{"formula": "ordered Sn₂SiTe₀.₂₅Se₁.₂₅S₂.₅", "sg": "P1", "case": "(100)-oriented surface", "xc": "r2SCAN+rVV10", "γ_surf [J/m2]": 0.34}
{"formula": "ordered Zr₀.₂Ti₀.₈C", "sg": "R-3m", "xc": "phonons alone in r2SCAN, at 300 K", "electron MFP at 300 K (r²SCAN, incl. SOC correction if any) [nm]": 18.7, "phonon-limited electrical resistivity at 300 K [micro-ohm cm]": 17.49}
{"formula": "CaMnO₃", "sg": "R-3", "expt.": "CaMnO3 (orthorhombic perovskite, Pnma): bulk modulus = 171 GPa (powder, angle-dispersive XRD under pressure)", "xc": "r2SCAN+U", "B_0 [GPa]": 150}
{"formula": "Th₅As₄Se", "sg": "I4/m", "xc": "PBEsol", "atomic volume [Å³ per atom]": 26.1}
{"formula": "Li₅Ta₃O₁₀", "sg": "P-1", "xc": "r2SCAN", "ΔE_f [eV atom⁻¹]": -2.79}
{"formula": "Ba₅SrFe₄Ga₂Si₃O₂₁", "sg": "P2", "xc": "r2SCAN+U", "magnetic moment per atom [μB/atom]": 0.00}
{"formula": "Pt4HgZn3", "sg": "Pmmm", "xc": "r2SCAN", "ΔE_f [eV atom⁻¹]": -0.46}
{"formula": "NOF", "sg": "Pnma", "xc": "r2SCAN+rVV10", "B_0 [GPa]": 9}
{"formula": "ordered KGa₀.₇₅Al₀.₂₅O₂", "sg": "Pca2₁", "xc": "HSE06", "calculated lowest direct bandgap [eV]": 5.17}
{"formula": "La₃Ag₃Bi₄", "sg": "I-43d", "xc": "r2SCAN", "ΔE_f [eV atom⁻¹]": -0.75}
{"formula": "SmNiGe₃", "sg": "Cmmm", "xc": "r2SCAN", "intrinsic resistivity at 300 K [micro-ohm cm]": 29.5}
{"formula": "ScAsSe₂S", "sg": "P6₃/m", "xc": "r2SCAN+rVV10", "highest hole effective mass in any crystal direction [m_0]": 0.65, "vertical energy spacing from the valence band edge to the next band below [eV]": 0.53, "minimum VB1–VB2 splitting over states near the VBM [eV]": 0.29, "splitting between the spin-up and spin-down valence band maxima [eV]": 0.00}
{"formula": "Be₃Si₂", "sg": "P-3", "xc": "r2SCAN", "magnetic moment per atom [μB/atom]": 0.00}
{"formula": "FeCoGa", "sg": "P-3m1", "xc": "r2SCAN", "volumetric mass density [g/cm^3]": 8.54, "energy above the convex hull of competing phases [meV atom⁻¹]": 75, "crystal binding energy relative to isolated atoms [eV atom⁻¹]": 4.21, "density of states at the Fermi level [per eV per atom]": 0.44}
{"formula": "Y8Pt8O27", "sg": "Cm", "case": "(010) surface", "xc": "r2SCAN", "γ_surf [J/m2]": 1.81}
{"formula": "FeIr", "sg": "Pm-3m", "xc": "r2SCAN", "atomic volume [Å³ per atom]": 13.4}
{"formula": "SiTe2", "sg": "P21/c", "case": "temperature: 300", "xc": "Boltzmann equation in r2SCAN", "mean phonon thermal conductivity at 300 K calculated with the r2SCAN functional [W/(m K)]": 0.81, "lowest directional κ_L at 300 K (r2SCAN, phonon BTE) [W/(m K)]": 0.57, "ratio of maximum to minimum directional lattice thermal conductivity at 300 K from the Boltzmann transport equation with the r2SCAN functional": 1.65, "average phonon linewidth-to-frequency ratio at 300 K from the Boltzmann transport equation with r2SCAN [%]": 1.04, "wave-like tunneling fraction of the lattice thermal conductivity at 300 K from the Boltzmann transport equation with r2SCAN [%]": 15.56}
{"formula": "ScBeSi", "sg": "P6₃/mmc", "case": "(10-11)-oriented surface", "xc": "r2SCAN+rVV10", "γ_surf [J/m2]": 1.97}
{"formula": "MgNiO₂", "sg": "P4/mmm", "xc": "HSE06, on the structure from r2SCAN+U", "high-frequency relative permittivity": 4.08}
{"formula": "SiB4P3", "sg": "P-43m", "case": "spin-orbit: if heavy", "xc": "r2SCAN", "electron-phonon-coupling-weighted log-average phonon energy [meV]": 52.6, "clean-limit London penetration depth (r2SCAN, with any spin-orbit correction) [nm]": 49, "ξ_clean (r²SCAN, incl. spin-orbit coupling correction, if any) [nm]": 97, "r2SCAN pairing gap variation over the Fermi surface, with spin-orbit correction if any [%]": 17, "electron–phonon coupling constant times mean square phonon energy (r2SCAN, including any spin–orbit correction) [meV²]": 2319}
{"formula": "Ca₂N", "sg": "R-3m", "xc": "vdW-DF3-opt2", "ΔE_f [eV atom⁻¹]": -0.92}
{"formula": "WSb₂", "sg": "C2/m", "xc": "r2SCAN+rVV10", "volumetric mass density [g/cm^3]": 11.13, "energy above the convex hull of competing phases [meV atom⁻¹]": 255, "crystal binding energy relative to isolated atoms [eV atom⁻¹]": 4.41, "density of states at the Fermi level [per eV per atom]": 0.34}
{"formula": "Co₁₂Pt₁₇", "sg": "I-43m", "xc": "r2SCAN", "atomic volume [Å³ per atom]": 13.7}
{"formula": "BaLaThCuAu₂Bi₄", "sg": "Cc", "xc": "r2SCAN+rVV10", "ΔE_f [eV atom⁻¹]": -0.77}
{"formula": "Cs₅NiO₄", "sg": "P2₁/c", "xc": "r2SCAN+U", "remark": "the magnetic order is undecided", "maximum on-site magnetic moment [Bohr magnetons]": 1.85, "saturation magnetisation μ_0M_s [T]": 0.07, "energetic preference for ferromagnetism over the lowest-lying alternative ordering [meV per magnetic atom]": -0.2}
{"formula": "CuBeF₄", "sg": "C2/c", "xc": "r2SCAN+U", "B_0 [GPa]": 46}
{"formula": "Na₂Cu₃Se₃", "sg": "Cmcm", "xc": "r2SCAN+rVV10", "volumetric mass density [g/cm^3]": 4.53, "energy above the convex hull of competing phases [meV atom⁻¹]": 102, "crystal binding energy relative to isolated atoms [eV atom⁻¹]": 3.38, "density of states at the Fermi level [per eV per atom]": 0.22}
{"formula": "MgAu₂O₃", "sg": "P6₃22", "xc": "Meep, on r2SCAN with the gap of HSE06", "wire-grid polarizer extinction ratio at 193 nm [dB]": 19.0, "193 nm transmittance as a wire-grid polarizer [%]": 28}
{"formula": "LiBaN", "sg": "Pca2₁", "xc": "r2SCAN+rVV10", "ΔE_f [eV atom⁻¹]": -0.56}
{"formula": "scheelite-type BaMoO₄", "case": "(114)-oriented surface", "xc": "r2SCAN", "γ_surf [J/m2]": 0.53}
{"formula": "ScHfB₄", "sg": "P6/mmm", "case": "spin-orbit: if heavy", "xc": "the bands' velocities (r2SCAN, with PBEsol's spin-orbit correction)", "plasma frequency (r2SCAN, with any SOC correction) [eV]": 4.41}
{"formula": "Y2Cu3O6", "sg": "C2/m", "xc": "r2SCAN+U", "B_0 [GPa]": 140}